First-principles data

Within HSE06@PBE, rhombohedral B$_{5}$AlN$_{6}$ (R3, rhombohedral) (uniaxial ε_[0001] = +2%, ε$_{⊥}$ = 0) is found to have a computed smallest direct gap of 7.008 eV.

orthorhombic Pb$_{2}$SSe (Pmm2, orthorhombic) was studied in r2SCAN, where its computed smallest direct gap equals 0.763 eV. When PbS0.5Se0.5 (alloy, Fm-3m) is measured, the band gap is 0.33 eV (300 K).

Within r2SCAN, trigonal W$_{4}$SSe$_{7}$ (P3m1, trigonal) (+2.4% equibiaxial strain in (0001)) is found to have a computed smallest direct gap of 0.920 eV.

A sheet of ZrSnS$_{4}$ was studied in HSEsol, where its computed smallest direct gap equals 1.633 eV.

ε-iron monosilicide was studied in r²SCANh (remark: doubtful: the step to a band edge, which was taken from another method's bands, may not hold here), where its computed smallest direct gap equals 1.057 eV. Measurements on it find a smallest direct gap of 0.07 eV (cubic FeSi (B20), single crystal, 7 K, spectroscopic ellipsometry).

Within PBE0@PBE, orthorhombic SnGe$_{3}$O$_{8}$ (Cmmm, orthorhombic) (uniaxial strain ∥ [001]: -4.5%) is found to have a computed smallest direct gap of 3.797 eV.

hexagonal Sc$_{2}$InAlO$_{6}$ (P$\bar{6}$m2, hexagonal) was studied in PBE0, where its computed smallest direct gap equals 5.089 eV.

orthorhombic gallium tantalate (GaTaO$_{4}$) (Cmc2$_{1}$, orthorhombic) was studied in PBE, where its computed smallest direct gap equals 2.453 eV.

orthorhombic Ba$_{3}$Ti$_{2}$SnO$_{9}$ (Cmmm, orthorhombic) (under an applied pressure of 5 GPa) was studied in PBE, where its computed smallest direct gap equals 2.432 eV.

tetragonal Hf$_{3}$ZrO$_{8}$ (P$\bar{4}$m2, tetragonal) was studied in GW (G0W0 from PBEsol), where its computed smallest direct gap equals 6.061 eV.

Within HSE06@PBE, orthorhombic thallium chloride (TlCl) (Cmcm, orthorhombic) is found to have a computed smallest direct gap of 3.019 eV. When TlCl (CsCl structure, Pm-3m) is measured, the smallest direct gap is 3.41 eV (4.2 K, X6+ to X6-).

Within BLYP, trigonal SnSi$_{3}$O$_{8}$ (P3m1, trigonal) is found to have a computed smallest direct gap of 3.165 eV.

trigonal LaLuSc$_{2}$O$_{6}$ (P$\bar{3}$m1, trigonal) was studied in PBEsol0, where its computed smallest direct gap equals 5.581 eV.

hexagonal Ca$_{5}$ZnO$_{6}$ (P$\bar{6}$m2, hexagonal) (-1.5% equibiaxial strain in (0001)) was studied in PBE+D3, where its computed smallest direct gap equals 2.591 eV.

Within HSE06@PBE, alpha-silicon nitride is found to have a computed smallest direct gap of 6.166 eV. Experimentally, Si3N4 (P31c) has an optical gap of 5.6 eV (powder, diffuse reflectance edge).

tetragonal BaCaSn$_{2}$O$_{6}$ (P4/mmm, tetragonal) was studied in PBEsol, where its computed smallest direct gap equals 2.049 eV.

trigonal Zn$_{2}$SSe (P3m1, trigonal) ((0001)-plane biaxial strain: +4.5%, cell clamped out of plane) was studied in PBEsol, where its computed smallest direct gap equals 1.172 eV.

akimotoite (magnesium metasilicate) (R$\bar{3}$, rhombohedral) (uniaxial strain ∥ [0001]: +2%) was studied in r²SCAN+rVV10, where its computed smallest direct gap equals 7.096 eV. In experiments on unstrained MgSiO3 (enstatite, Pbca), the band gap is 8.8 eV (300 K, normal-incidence specular reflectance).

Within r2SCAN, monoclinic BST50 (BaSrTi$_{2}$O$_{6}$) (Cm, monoclinic) ((001)-plane biaxial strain: +3%, cell clamped out of plane) is found to have a computed smallest direct gap of 3.195 eV. Experimentally, BaSrTi2O6 (alloy, Pm-3m) has a smallest direct gap of 3.96 eV (film, optical transmittance).

Within HSE03, cubic CsRbPtI$_{6}$ (F$\bar{4}$3m, cubic) is found to have a computed smallest direct gap of 0.962 eV.

Within HSE06@PBE, trigonal MgBeO$_{2}$ (P3m1, trigonal) (uniaxial strain ∥ [1$\bar{1}$00]: +0.5%) is found to have a computed smallest direct gap of 6.282 eV.

Bi2InGaO6 (P-6m2) was studied in PBE0, where its computed smallest direct gap equals 3.799 eV.

Within PBEsol, PbZrO3 (Amm2) (at 1.5 GPa) is found to have a computed smallest direct gap of 2.787 eV.

Within LDA, orthorhombic Mo$_{2}$S$_{3}$Se (Pmm2, orthorhombic) is found to have a computed smallest direct gap of 1.157 eV.